DFT results

Crystal  Space group  System  observed  Theory  Remark  Highest-frequency Γ mode without LO–TO splitting [1/cm]
rocksalt AsLa  -  uniaxially strained by +0.5% along [111]  -  PET-OMAD-S (machine-learned potential)  without LO-TO splitting  112
CdI2-type HfS2  -  -  highest zone-centre phonon 338 cm⁻¹ (Raman at room temperature)  PBE+D3(BJ)  without LO-TO splitting  331
Zn2SeTe  R3m  -1% uniaxial strain along [0001]  -  CHGNet 0.3.0 (machine-learned potential)  without LO-TO splitting  164
MgCu2-type Al2Sr  Fd-3m  -  -  PW91  without LO-TO splitting  285
Al6P5As  P3m1  -  -  GFN1-xTB (tight binding)  without LO-TO splitting  430
Br6CsRbSn2  P4/mmm  -  -  PET-OMat-S (machine-learned potential)  without LO-TO splitting  144
Al2CoCu2  R3m  -  -  EAM (force field)  without LO-TO splitting  298
CsCl-type CsBr  Pm-3m  -  highest zone-centre phonon 76.39 cm⁻¹ (measured phonon dispersion)  AM05  without LO-TO splitting  56
wurtzite CdSe  P6_3mc  biaxially strained by +1.6% in the (0001) plane  -  PET-MAD-S 1.6 (machine-learned potential)  without LO-TO splitting  180
B2Ir3Pt3Ti2  P4mm  -  -  MACE-MPA-0 (machine-learned potential)  without LO-TO splitting  717
rocksalt ScSe  Fm-3m  uniaxially strained by +0.8% along [111]  -  WC  without LO-TO splitting  239
AgF  Pm-3m  biaxially strained by +2% in the (001) plane  unstrained AgF (Fm-3m): zone-centre TO phonon 176 cm⁻¹ (low temperature)  DFT (LDA)  without LO-TO splitting  173